Crystal, Space group, Case, experimental value, Theory, Remark, Result
RbMnO(TeO3), "C2/m, #12", -, -, r²SCAN+U, -, total magnetic moment per atom 0.0 μB per atom
Ba3In2P4, "C2/c, #15", -, -, DFT (r2SCAN), -, total magnetic moment per atom 0.0 μB per atom
BaFe2S3, "Amm2, #38", -, -, r²SCAN linear response, -, Weiss constant θ from linear-response J_ij -10 K
C1b MnAuSn, -, -, -, DFT (PBE), -, density 9.51 g/cc; energy relative to the most stable decomposition products 97 meV atom⁻¹; E_coh per atom 3.40 eV atom⁻¹; total density of states (TDOS) at E_F 0.29 per eV per atom
LiCo2Ge4, "R-3m, #166", -, -, DFT (r2SCAN), -, density 7.34 g/cc; energy relative to the most stable decomposition products 92 meV atom⁻¹; E_coh per atom 3.85 eV atom⁻¹; total density of states (TDOS) at E_F 0.23 per eV per atom
MnFeAs, "Pnma, #62", -, MnFeAs (P4/nmm): volume 14.00 Å³/atom (diffraction), DFT (r2SCAN), -, atomic volume 15 Å³ per atom
BaBe(BF4)F3, "P21, #4", -, -, DFT (r2SCAN), -, total magnetic moment per atom 0.0 μB per atom
HfTaGa6, "Fm-3m, #225", nonmagnetic calculation, -, DFT (PBE), -, density 9.57 g/cc; E_coh per atom 3.94 eV atom⁻¹; total density of states (TDOS) at E_F 0.58 per eV per atom
HfNiGe, Pnma, -, -, DFT (r2SCAN), -, atomic volume 15 Å³ per atom
Bi2Mn2Se5, "P-3m1, #164", -, -, r²SCAN+rVV10, -, total magnetic moment per atom 0.0 μB per atom
Cs2LiAlF6, "Fm-3m, #225", -, -, r²SCAN0, -, atomic volume 15 Å³ per atom
Tl2LuCl5, "P21/m, #11", -, -, r²SCAN+rVV10, -, density 5.29 g/cc; energy relative to the most stable decomposition products 35 meV atom⁻¹; E_coh per atom 3.91 eV atom⁻¹
La2Mn3As4, "Ibam, #72", -, -, "the learned potential PET-OMATPES, at its own relaxed structure and not DFT's", -, "MLIP-relaxed volume 22.22 Å³ per atom; E_f (MLIP energies, MLIP-relaxed geometries) -0.966 eV atom⁻¹; MLIP energy above competing phases (MLIP-relaxed structures) 106 meV atom⁻¹"
PbTaO4, C2/c, -, -, r²SCAN+rVV10, -, density 9.61 g/cc; energy relative to the most stable decomposition products 37 meV atom⁻¹; E_coh per atom 6.13 eV atom⁻¹
MgRh3H, "Pm-3m, #221", element: H, -, DFT (r2SCAN), -, average binding energy of the H atoms 0.44 eV atom⁻¹; (V_filled − V_empty)/V_empty for H insertion 4.6 %; energy above the convex hull of competing phases for the host emptied of all hydrogen 71 meV atom⁻¹; magnitude of the volume expansion relative to the H-free host 4.6 %; avg. E_bind(H) 0.44 eV
Mn2Au2Al, I4/mmm, -, -, DFT (r2SCAN), -, total magnetic moment per atom 0.0 μB per atom
Rb2Pd3Se4, Fddd, -, -, r²SCAN+rVV10, -, atomic volume 26 Å³ per atom
KAuSb, "P63/mmc, #194", -, -, r²SCAN+rVV10, -, atomic volume 31 Å³ per atom
CsLi2Bi, "Pmmn, #59", -, -, DFT (r2SCAN), -, density 4.37 g/cc; energy relative to the most stable decomposition products -37 meV atom⁻¹; E_coh per atom 2.15 eV atom⁻¹
Sb6O13, "Imm2, #44", -, -, r²SCANh, -, theoretical lowest direct bandgap 3.74 eV; theoretical electronic band gap E_g with SOC included 3.31 eV; density 5.75 g/cc; energy relative to the most stable decomposition products 58 meV atom⁻¹
lutetium oxide chloride (LuOCl), "R-3m, #166", -, -, G₀W₀@r²SCAN, -, smallest direct quasiparticle gap from G0W0 on top of r2SCAN 7.17 eV; difference between the direct and fundamental band gaps (G0W0 from r2SCAN) 0.19 eV
Li5Fe3O8, "C2, #5", -, -, r²SCAN+U, -, theoretical bandgap energy 0.5 eV
LuAlSe3, Pnma, "gap: HSE06, wavelength: 589, thickness: 500", -, "r²SCAN+rVV10 with independent particles and HSE06's gap, where absorption reaches 1 per μm", 0.35 eV above the gap, threshold energy hν for an absorption coefficient of 1 per micron 3.10 eV
Ag2ZnSnTe4, "I-4, #82", -, -, hybrid DFT (HSE06), -, theoretical bandgap energy 0.9 eV